{"compound": "Ti2CoAu2", "space_group": "I4/mmm", "method": "DFT-r2SCAN", "average volume per atom [Å3/atom]": 15.6}
{"compound": "Mn2FeF6", "space_group": "C2/m", "method": "r²SCAN+U", "average volume per atom [Å3/atom]": 12.5}
{"compound": "TlMoCl4", "space_group": "C2/c", "method": "r²SCAN+rVV10", "average volume per atom [Å3/atom]": 24.6}
{"compound": "CsTl2BrF2", "space_group": "P-3m1", "method": "r²SCAN+rVV10", "average volume per atom [Å3/atom]": 26.9}
{"compound": "Nb5Sb4", "space_group": "I4/m", "method": "DFT-PBE", "average volume per atom [Å3/atom]": 21.5, "measured": "volume = 21.02 Å³/atom (diffraction)"}
{"compound": "Ag2BaTe2", "space_group": "I4/mmm", "system": "no spin", "method": "r²SCAN+rVV10", "average volume per atom [Å3/atom]": 28.8}
{"compound": "LaYNiMnO6", "space_group": "P21", "method": "DFT-r2SCAN", "average volume per atom [Å3/atom]": 11.2}
{"compound": "BaSiO3", "space_group": "Pna21", "method": "DFT-HSE06", "average volume per atom [Å3/atom]": 16.2}
{"compound": "Be2PCl", "space_group": "Pna21", "method": "r²SCAN+rVV10", "average volume per atom [Å3/atom]": 16.0}
{"compound": "SrMn2Sb2", "space_group": "P-3m1", "method": "DFT-r2SCAN", "average volume per atom [Å3/atom]": 28.3}
{"compound": "Fe2Co3RhSi2", "space_group": "P-4m2", "method": "r²SCAN+rVV10", "average volume per atom [Å3/atom]": 11.5}
{"compound": "Lu2YFe3Al3", "space_group": "R-3m", "method": "DFT-r2SCAN", "average volume per atom [Å3/atom]": 17.7}
{"compound": "Al(OH)3", "space_group": "P1", "method": "r²SCAN+D4", "average volume per atom [Å3/atom]": 7.4, "measured": "Al(OH)3 (P21/c): volume = 7.39 Å³/atom (diffraction)"}
{"compound": "KAuF4", "space_group": "P4/mcc", "method": "DFT-r2SCAN", "average volume per atom [Å3/atom]": 18.0, "measured": "KAuF4 (I4/mcm): volume = 17.01 Å³/atom (diffraction)"}
{"compound": "Tl3NiO6", "space_group": "Cmc21", "method": "r²SCAN+U", "average volume per atom [Å3/atom]": 13.4}
{"compound": "HfAsPS2", "space_group": "P3m1", "method": "r²SCAN+rVV10", "average volume per atom [Å3/atom]": 22.7}